First-principles data

According to PBEsol, ScBN2 in R3m, rhombohedral has a mean atomic volume of 10 Å³/atom. According to PET-MAD-S 1.6+D3(BJ) (machine-learned potential), ordered In0.25Al0.75N in P3m1, trigonal has a mean atomic volume of 12 Å³/atom. At the r²SCAN level, Ge (under 2 GPa pressure) shows a mean atomic volume of 22 Å³/atom. As measured, Ge (Fd-3m) at ambient pressure has a volume of 22.63 Å³/atom (298 K, diffraction). According to HSE06, stannite-type Cu2CdSiTe4 has a mean atomic volume of 28 Å³/atom. At the PBEsol level, GaAl2P2Sb in I-4m2, tetragonal (-3.6% [001] uniaxial strain) shows a mean atomic volume of 23 Å³/atom. According to PET-OMat-S (machine-learned potential), KTlInBr3 in Imm2, orthorhombic has a mean atomic volume of 38 Å³/atom. At the SOGGA level, PdTe in Cmcm, orthorhombic shows a mean atomic volume of 21 Å³/atom. In experiments on PdTe (P63/mmc), the volume is 21.17 Å³/atom (diffraction). According to SevenNet-l3i5 (machine-learned potential), CaCo2SiGe in I4mm, tetragonal has a mean atomic volume of 16 Å³/atom. According to HSE06, PdSnTe in F-43m has a mean atomic volume of 25 Å³/atom. At the HSE06 level, ordered Mg0.5Cd0.5Te in Cm, monoclinic shows a mean atomic volume of 35 Å³/atom. According to PBEsol, CaGe in Cmcm, orthorhombic has a mean atomic volume of 24 Å³/atom. According to HSE06, CdHg2ZnTe4 in P-4m2, tetragonal (-2% (110) biaxial strain) has a mean atomic volume of 33 Å³/atom.